Simulation summary

Formula & Space group & System & Theory & Remark & Result & measured \\
\hline
UCuPO & P4/nmm & (100) surface, 5.6 Å film & r2SCAN & - & net moment 0.5 μB per atom & - \\
NiRe2O8 & #164 & 2D slab, 1 layer thick & PBEsol+DMFT & - & calculated band gap 3.8 eV & - \\
NbRu4CuAl4 & #38 & (010)-oriented surface, t_film = 6.3 Å & r2SCAN & - & mean distance to the nearest neighbour 2.557 Å; distance between the film's outermost nuclei 4.426 Å; shortest distance between two atoms 2.515 Å & - \\
MnPbTeO6 & #149 & - & PBEsol & not the ground state & calculated widest gap near the Fermi level 0.809 eV; calculated gap between filled and empty levels 0.809 eV & - \\
RbSiH3 & #11 & (001)-oriented surface, t_film = 13.2 Å & PET-OMAD-S (machine-learned potential) & - & surface energy 0.2 J/m² & - \\
CaMg5Y4 & #123 & neutral yttrium on the magnesium site (site 1 of 3), relative to the pure elements, supercell of 40 atoms & HSE06 & doubtful: it includes the strain energy of another functional's geometry & defect formation energy 1.0 eV & - \\
YMnGeO5 & #2 & aluminum substituting for germanium, 1 out of 4 & SOGGA11 & - & net spin moment of the cell 1 μB; largest spin moment on one atom 3.484 μB & - \\
LaTaN2O & #11 & (010)-oriented surface, t_film = 5.8 Å & HSE06 & - & calculated band gap 3.2 eV & bulk LaTaN2O (monoclinic perovskite, C2/m): band gap 1.95 eV (powder, UV-vis diffuse reflectance) \\
BaScP2O8 & P-3m1 & neutral Li interstitial, 36-atom cell, from the pure elements & r2SCAN+SOC & - & defect formation energy -4.8 eV & - \\
Fe2PtNi & #166 & (10-10)-oriented surface, t_film = 6.8 Å & r2SCAN & - & net moment 1.8 μB per atom & - \\
Sc2AsPO8 & Amm2 & - & GAM & - & volume 13 Å³ per atom & - \\
VPd6Cu5 & #65 & (010)-oriented surface, t_film = 11.7 Å & optPBE-vdW & - & density of states within about 0.2 eV of the Fermi level 0.597 states/eV per atom & - \\
double perovskite CaHe2ZrF6 & - & - & PBEsol & - & bulk modulus 59 GPa & - \\
ZnWSe4 & Pnc2 & - & PBEsol & - & energy of formation -0.2 eV per atom & - \\
tetragonal SrCuO2 & - & scandium substituting for strontium, 1 out of 8 & HSE12s & - & density of states within about 0.4 eV of the Fermi level 0.131 states/eV per atom & - \\
KSbP2O8 & #148 & nitrogen substituting for oxygen (4-fold site), 1 out of 32 & DD-RSH-CAM & doubtful: the run may have ended in a false, metastable or unconverged electronic or spin state & calculated widest gap near the Fermi level 4.228 eV; calculated gap between filled and empty levels 0.000 eV & - \\
Ru2IrCo3 & #38 & indium substituting for ruthenium (site 1 of 2), 1 out of 12 & r2SCAN & - & substitution energy 0.3 eV & - \\
trigonal silver fulminate (AgNCO) & - & - & SCAN+rVV10 & doubtful: it includes the strain energy of another functional's geometry & energy of formation 0.4 eV per atom & - \\
AgAuS2 & #12 & (010)-oriented surface, t_film = 7.2 Å & HSE06 & - & work function 4.6 eV & - \\
LaYPd5Ga2 & #123 & silicon substituting for gallium, 1 out of 8 & SG4 & - & density of states within about 0.4 eV of the Fermi level 0.488 states/eV per atom & - \\
Mo2S2SeTe & #187 & neutral selenium vacancy, supercell size: 36 atoms & PBE0-1/3 & - & calculated widest gap near the Fermi level 1.335 eV; calculated gap between filled and empty levels 1.335 eV; net spin moment of the cell 0.000 μB; largest spin moment on one atom 0.004 μB & - \\
Sr2As3P3 & #8 & - & r2SCAN & - & mean distance from P to its 2 nearest neighbours 2.336 Å; mean distance from As to its 2 nearest neighbours 2.336 Å & - \\
ScAsTe & #129 & (100)-oriented surface, t_film = 3.9 Å & LDA & - & electron affinity 5.1 eV & - \\
LaCe3Pt16In4 & #215 & - & r2SCAN & - & density of states within about 0.4 eV of the Fermi level 1.148 states/eV per atom; energy of mixing from CePt4In and LaPt4In in the F-43m structure 2.237 meV/atom & - \\